formula	symmetry	case	observed	method	remark	calculated band gap E_g [eV]
GeSi5	P3m1	-	-	HSE06@PBE	-	1.11
BiNbTe4	Imma	-	-	optB88-vdW	-	0.00
MgTe	P63mc	pressure: 4.5 GPa	MgTe (F-43m) at ambient pressure: band gap = 3.6 eV	PBE+D3(BJ)	-	2.77
ordered AlSe0.5S0.5	-	sheet, in the unit cell of Ga2SeS	-	HSEsol	-	2.73
K4PtNiH4	P4/mmm	ε = -3% along [110], all other strain components zero	-	AM05	doubtful: the gap is so narrow that the bands may be crossed or inverted	0.09
KNaMgF4	I4mm	-3.6% biaxial strain in the (001) plane	-	HSE06@PBE	-	8.61
Mg2SnGeN4	Pc	-	-	HSE06@PBE	-	3.00
PbSnI4	R-3m	-	-	LDA	-	1.77